Computed values

r2SCAN+U+rVV10 gives orthorhombic LaFeO3 (Pnma) an energy of formation of -2.87 eV/atom. In experiments on LaFeO3 (Pnma), the formation enthalpy is -1351 kJ/mol (compiled experimental thermochemistry).
r2SCAN predicts that Ca3SbBO3 (P63/mmc) has an energy of formation of -2.60 eV/atom.
r2SCAN predicts that Sr3Al3N5 (P-1) has an energy of formation of -1.29 eV/atom.
r2SCAN predicts that Ti3Ta2C5 (C2/m) has an energy of formation of -0.93 eV/atom.
r2SCAN predicts that Li2Mg3Si2 (R3m) has an energy of formation of -0.24 eV/atom.
r2SCAN gives NaBaCoH6 (F-43m) an energy of formation of -0.45 eV/atom.
r2SCAN predicts that Ti5TaOs4 (R-3m) has an energy of formation of -0.59 eV/atom.
r2SCAN+U predicts that AgWO4 (P-1) has an energy of formation of -1.52 eV/atom.
r2SCAN gives K2Na2Gd4Nb2O13 (C2/c) an energy of formation of -3.09 eV/atom.
r2SCAN gives spinel Lu2MnSe4 an energy of formation of -1.76 eV/atom.
r2SCAN gives β′-AuZn an energy of formation of -0.22 eV/atom. As measured, it has a formation enthalpy of -46.1 kJ/mol (298 K).
r2SCAN+U predicts that Ba3Mn2O7 (I4/mmm) has an energy of formation of -2.54 eV/atom.
r2SCAN predicts that Tb3Te4 (Pbam) has an energy of formation of -1.67 eV/atom.
r2SCAN+rVV10 gives Hg2CdSe2S (Cmc2_1) an energy of formation of -0.39 eV/atom.
r2SCAN+rVV10 gives Al2CS (I-42d) an energy of formation of -0.72 eV/atom.
r2SCAN predicts that Pd7Au3 (C2/m) has an energy of formation of -0.06 eV/atom.
r2SCAN gives NaTl2ScF6 (Fm-3m) an energy of formation of -3.12 eV/atom.
r2SCANh gives ScInTe3 (Cmc2_1) an energy of formation of -0.98 eV/atom.
r2SCAN+rVV10 gives Sc5SbSe4 (Immm) an energy of formation of -1.68 eV/atom.
r2SCAN+rVV10 predicts that CsTb2Ag3Se5 (Cmcm) has an energy of formation of -1.33 eV/atom.
r2SCAN predicts that Sc3CoC4 (Immm) has an energy of formation of -0.54 eV/atom.
r2SCAN predicts that GdB (Cmcm) has an energy of formation of -0.43 eV/atom.
r2SCAN gives V2RuB2 (Cmmm) an energy of formation of -0.72 eV/atom.
r2SCAN gives iron diboride (FeB2) (Pnma) an energy of formation of -0.14 eV/atom.